DFT results

compound, space group, case, functional, remark, result, measured
CeEuAl2O6, No. 225, -, PBE, -, mass density 6.87 g cm⁻³; energy above the convex hull of competing phases 33 meV atom⁻¹; E_coh 6.29 eV atom⁻¹; density of states at the Fermi energy 1.16 per eV per atom, -
Zr6RuPd2, No. 140, -, r2SCAN, -, mass density 7.92 g cm⁻³; energy above the convex hull of competing phases 53 meV atom⁻¹; E_coh 5.84 eV atom⁻¹; density of states at the Fermi energy 1.23 per eV per atom, -
LiFe3As2, No. 99, -, PBE, -, magnetic moment per atom 0.0 μB per atom, -
LuCoC2, No. 38, -, r2SCAN, -, magnetic moment per atom 0.0 μB per atom, -
zircon-type LuPO4, No. 141, -, PBE, -, formation energy per atom -3.0 eV atom⁻¹, "formation enthalpy = -1956 kJ/mol (powder, 298.15 K, oxide-melt solution calorimetry)"
Li3MnBi2, No. 122, -, r2SCAN+rVV10, -, maximum atomic magnetic moment μ_max 4.24 μB; magnetization 0.33 T; absolute value of the spin polarization at E_F 100 %; energy by which FM order is favored over the best competing order 102 meV per magnetic atom, -
PbMn2O3(CO3), R3, -, r2SCAN+rVV10, the magnetic order is undecided, maximum atomic magnetic moment μ_max 4.16 μB; magnetization 0.30 T; energy by which FM order is favored over the best competing order -48 meV per magnetic atom, -
La(SeO4)Br, Pc, -, r2SCAN, -, formation energy per atom -1.9 eV atom⁻¹, -
rutile FeO2, -, spin-unpolarized, r2SCAN, -, mass density 5.70 g cm⁻³; E_coh 4.67 eV atom⁻¹; density of states at the Fermi energy 0.545 per eV per atom, -
V4Ru3Ge, No. 229, -, r2SCAN, -, magnetic moment per atom 0.7 μB per atom, -
Ra2CrWO6, P-6m2, -, r2SCAN+U+rVV10, -, maximum atomic magnetic moment μ_max 2.34 μB; magnetization 0.00 T; energy by which FM order is favored over the best competing order -58 meV per magnetic atom, -
LiMn2Ir4Si2, No. 139, -, r2SCAN, -, maximum atomic magnetic moment μ_max 3.59 μB; magnetization 0.00 T; absolute value of the spin polarization at E_F 0.0 %; energy by which FM order is favored over the best competing order -241.7 meV per magnetic atom, -
TcOs, No. 187, -, r2SCAN, -, volume 14 Å³/atom, -
RaLa2U2O10, No. 166, -, r2SCAN, -, volume 15 Å³/atom, -
Li4Sn, No. 166, -, r2SCAN, -, volume 18 Å³/atom, -
Ag3AsSe3, No. 161, -, r2SCAN+D4, -, mass density 6.50 g cm⁻³; energy above the convex hull of competing phases 15 meV atom⁻¹, -